With DFT (r2SCAN), we obtain for P incorporated on the N sublattice in Fe3PtN (space group No. 166) (substituted fraction x = 1/7) a unit-cell parameter a of 5.500 angstrom, a lattice constant c of 6.769 angstrom, an average bond length at the dopant site (6 nearest neighbors) of 2.161 angstrom and a relative change in mean atomic volume of 3.826 %.

Calculations on ZrS2 (space group No. 166) with HSE06+D3 yield a unit-cell parameter a of 3.664 angstrom, a lattice constant c of 18.39 angstrom, a calculated density of 3.621 g/cc, an average nearest-neighbour interatomic distance of 2.556 angstrom and a mean interatomic distance between zirconium and its 6 nearest neighbouring atoms of 2.556 angstrom. Experimentally, ZrS2 (phase not stated) has a density of 3.87 g/cm³ (hexagonal).

Calculations on In incorporated on the Zn sublattice in UNi4Zn (space group No. 216) (substituted fraction x = 1/4) with DFT (r2SCAN) yield a unit-cell parameter a of 6.833 angstrom, an average bond length at the dopant site (16 nearest neighbors) of 2.894 angstrom and a relative change in mean atomic volume of 1.843 %.

With DFT (r2SCAN), we obtain for Br incorporated on the O sublattice in IrO2 (space group No. 205) (substituted fraction x = 1/16) a unit-cell parameter a of 4.981 angstrom, an average bond length at the dopant site (3 nearest neighbors) of 2.232 angstrom and a relative change in mean atomic volume of 6.163 %.

With DFT (r2SCAN), we obtain for Ir substituting for Rh in Zr2NbRh (space group P4/mmm) (1 in 8) a unit-cell parameter a of 3.311 angstrom, a lattice constant c of 6.902 angstrom, an average bond length at the dopant site (8 nearest neighbors) of 2.853 angstrom and a relative change in mean atomic volume of 0.046 %.

With DFT (r2SCAN), we obtain for Mg2Hg4Se3Te3 (space group No. 1) a unit-cell parameter a of 4.498 angstrom, a length of lattice vector b of 8.954 angstrom and a lattice constant c of 9.890 angstrom.

With DFT (r2SCAN), we obtain for Y5HfN6 (space group No. 12) a unit-cell parameter a of 5.906 angstrom, a length of lattice vector b of 10.22 angstrom, a lattice constant c of 5.901 angstrom, a calculated density of 6.990 g/cc, an average nearest-neighbour interatomic distance of 2.344 angstrom and a conventional unit cell angle β of 109.5 °.

With DFT (r2SCAN), we obtain for Mg incorporated on the Ni sublattice (site 3 of 3) in Ba6Ni5O15 (space group No. 155) (substituted fraction x = 1/5) a unit-cell parameter a of 10.11 angstrom, a lattice constant c of 12.63 angstrom, an average bond length at the dopant site (6 nearest neighbors) of 2.043 angstrom and a relative change in mean atomic volume of 2.872 %.

Calculations on Ru4Ir (space group No. 187) with DFT (r2SCAN) yield a unit-cell parameter a of 2.715 angstrom and a lattice constant c of 21.46 angstrom.

With hybrid DFT (HSE06), we obtain for Fr2NaAlCl6 (space group Fm-3m) a unit-cell parameter a of 10.46 angstrom, a calculated density of 4.108 g/cc, an average nearest-neighbour interatomic distance of 2.675 angstrom and a shortest nearest-neighbor distance of 2.349 angstrom.

With DFT (r2SCAN), we obtain for Nb incorporated on the Ta sublattice in TaIr (space group No. 123) (doped with 25% niobium) a unit-cell parameter a of 2.870 angstrom, a lattice constant c of 3.845 angstrom, an average bond length at the dopant site (12 nearest neighbors) of 2.820 angstrom and a relative change in mean atomic volume of 0.024 %.

With DFT (r2SCAN), we obtain for Cu incorporated on the Au sublattice in CaLaAuZn (space group No. 216) (substituted fraction x = 1/8) a unit-cell parameter a of 7.382 angstrom, an average bond length at the dopant site (8 nearest neighbors) of 3.182 angstrom and a relative change in mean atomic volume of -0.452 %.

Calculations on P substituting for O (site 3 of 4) in TiVO4 (space group P-1) (1 in 24) with DFT (r2SCAN) yield a unit-cell parameter a of 3.793 angstrom, a length of lattice vector b of 6.287 angstrom, a lattice constant c of 6.580 angstrom, an average bond length at the dopant site (4 nearest neighbors) of 2.390 angstrom and a relative change in mean atomic volume of 2.312 %.

Calculations on Nb incorporated on the vanadium sublattice in Ta2V3Co (space group No. 166) (substituted fraction x = 1/12) with DFT (r2SCAN) yield a unit-cell parameter a of 4.951 angstrom, a lattice constant c of 12.29 angstrom, an average bond length at the dopant site (6 nearest neighbors) of 2.539 angstrom and a relative change in mean atomic volume of 1.607 %.

Calculations on Cd substituting for Ga (4-fold site) in Ca2Ga2O5 (space group Ima2) (12.5% Cd) with DFT (r2SCAN) yield a unit-cell parameter a of 14.83 angstrom, a length of lattice vector b of 5.590 angstrom, a lattice constant c of 5.348 angstrom, an average bond length at the dopant site (4 nearest neighbors) of 2.134 angstrom and a relative change in mean atomic volume of 1.976 %.

Calculations on Be substituting for Ni in NiAl2O4 (space group I41/amd) (1 in 4) with DFT (PBEsol) yield a unit-cell parameter a of 5.627 angstrom, a lattice constant c of 8.034 angstrom, an average bond length at the dopant site (4 nearest neighbors) of 1.761 angstrom and a relative change in mean atomic volume of -3.136 %.

Calculations on Nb2CuZn3 (space group No. 194) with DFT (r2SCAN) yield a unit-cell parameter a of 5.032 angstrom, a lattice constant c of 7.901 angstrom, a calculated density of 8.540 g/cc, an average nearest-neighbour interatomic distance of 2.604 angstrom and a shortest nearest-neighbor distance of 2.466 angstrom.

With DFT (r2SCAN), we obtain for Ga incorporated on the Sn sublattice (next to 2 Ge and 2 Si) in ordered Sn0.125Ge0.3125Si0.5625 (space group No. 1) (substituted fraction x = 1/4) a unit-cell parameter a of 3.936 angstrom, a length of lattice vector b of 8.942 angstrom, a lattice constant c of 10.53 angstrom, an average bond length at the dopant site (4 nearest neighbors) of 2.420 angstrom and a relative change in mean atomic volume of -1.540 %.

Calculations on Al incorporated on the Ga sublattice in TiNbGaC (space group No. 186) (doped with 12.5% aluminum) with DFT (r2SCAN) yield a unit-cell parameter a of 3.083 angstrom, a lattice constant c of 13.60 angstrom, an average bond length at the dopant site (12 nearest neighbors) of 2.961 angstrom and a relative change in mean atomic volume of 0.223 %.

Calculations on Ta4CuTe4Se4 (space group No. 216) with DFT (r2SCAN) yield a unit-cell parameter a of 10.86 angstrom.

Calculations on ordered MgS0.25Te0.75 (space group No. 25) with DFT (r2SCAN) yield a unit-cell parameter a of 4.427 angstrom, a length of lattice vector b of 8.917 angstrom and a lattice constant c of 6.203 angstrom.

With DFT (r2SCAN), we obtain for Nb3V2CN4 (space group P3m1) a unit-cell parameter a of 2.897 angstrom and a lattice constant c of 13.89 angstrom.

Calculations on X1-Lu2SiO5 with DFT (r2SCAN) yield a unit-cell parameter a of 9.048 angstrom, a length of lattice vector b of 6.632 angstrom, a lattice constant c of 6.613 angstrom and a conventional unit cell angle β of 101.4 °. Experimentally, it has a = 8.987, b = 6.706, c = 6.595 Å (X-ray diffraction, on the paper's own axes).

Calculations on Cs incorporated on the Ba sublattice (site 1 of 2) in Ba3InSb2O9 (space group No. 164) (doped with 11.1% cesium) with DFT (r2SCAN) yield a unit-cell parameter a of 5.900 angstrom, a lattice constant c of 7.200 angstrom, an average bond length at the dopant site (12 nearest neighbors) of 3.039 angstrom and a relative change in mean atomic volume of -0.889 %.